Simulation summary

When C2S4Zn [P21/c] (-1% uniaxial strain along [001]) is calculated with r2SCAN+D3(BJ) (remark: doubtful: the gap is so narrow that the bands may be crossed or inverted), the calculated band-gap energy is 0.10 eV.
We ran DFT (LDA) on Al3GaO8Zn2 [Cm] (remark: doubtful: it includes the strain energy of another functional's geometry) and found that its formation energy from the elements is -2.56 eV atom⁻¹.
We ran DFT (r2SCAN) on westerveldite (iron arsenide) (-2.4% biaxial strain in the (010) plane) and found that its magnetic moment is 0.00 μB per atom.
We ran PET-OMat-S (machine-learned potential) on Cd2Mg3S4Te [R3m] (remark: without LO-TO splitting) and found that its highest phonon wavenumber at q = 0 (without LO–TO splitting) is 355 cm⁻¹.
When N3NbTaZr [Imm2] is calculated with PET-OMat-S (machine-learned potential), the frequency of the lowest Γ-point optical mode (negative values denote imaginary frequencies) is -120.3 cm⁻¹.
Experimentally, SrTiO3 (Pm-3m) has a band gap of 3.2 eV (powder, photoelectrochemical photocurrent spectrum). We ran HSEsol on cubic strontium titanate [Pm-3m] and found that its calculated band-gap energy is 3.22 eV.
When MgO4Pb3 [P4mm] is calculated with rev-vdW-DF2, the V/N is 18.7 Å³/atom.
When YGaAl2O6 [R3] is calculated with DFT-PBEsol, the volumetric mass density is 5.118 g/cc, the average nearest-neighbour interatomic distance is 1.933 angstrom, the lattice parameter along the a axis is 5.104 angstrom, the c-axis length is 13.31 angstrom and the mean bond length between the Y site and its 6 nearest neighbours is 2.283 angstrom.
We ran hybrid DFT (HSE06) on a sheet of ordered AlSe0.5S0.5 (+6% biaxial strain in its plane) and found that its calculated Eg (direct) is 2.601 eV.
In the lab, GaN (F-43m) shows an electron mass of 0.15 m_e (zincblende, band edge). When zinc blende gallium nitride is calculated with DFT-PBE, the electron effective mass is 0.14 m_0.
When 8H-ZnS [P63mc] (-3% biaxial strain in the (0001) plane) is calculated with DFT-PBE, the εzz (z normal to the (0001) plane) is 1.867 %.
When CdHg2S3 [Cm] (-2% biaxial strain in the (100) plane) is calculated with Stillinger-Weber (force field), the strain-induced change in total energy is 7.905 meV atom⁻¹ and the average in-plane normal stress (+ tensile, − compressive) is -2.583 GPa.
We ran mBJ on sodium ferrate(V) [Pmn21] (-0.8% biaxial strain in the (001) plane) and found that its highest spin moment of any atom is 1.748 μB.
We ran PBE+D3(BJ) on Pt2Se4Te2V [C2/m] (+0.8% uniaxial strain along [010]) and found that its density of states within about 0.2 eV of the Fermi energy is 0.556 states/eV per atom, its spin polarisation in the vicinity of the Fermi level is 60.57 %, its highest spin moment of any atom is 1.536 μB, its strain-induced change in total energy is 0.361 meV atom⁻¹ and its tension-positive uniaxial stress is 0.644 GPa.
When AlGa2InO6 [R3] (R3 order with 77% unlike pairs) is calculated with DFT (r2SCAN) (remark: doubtful: it includes the strain energy of another functional's geometry), the relative energy taking the R3 atomic ordering with 54% unlike-species pairs as zero is 13.33 meV atom⁻¹.
In experiments on Ir (Fm-3m), the C44 is 256 GPa (single crystal, 300 K), the Poisson's ratio is 0.26, the longitudinal speed of sound is 5.38 km/s (298 K), the transverse speed of sound is 3050 m/s, or 3.05 km/s (fcc) and the Debye temperature is 420 K (low-temperature value). We ran optB88-vdW on fcc iridium and found that its c44 is 257.9 GPa, its νH is 0.239, its vL (polycrystal) is 5.431 km s⁻¹, its transverse sound velocity vt of the polycrystalline aggregate is 3.181 km s⁻¹ and its Debye temperature from elastic wave velocities is 430.4 K.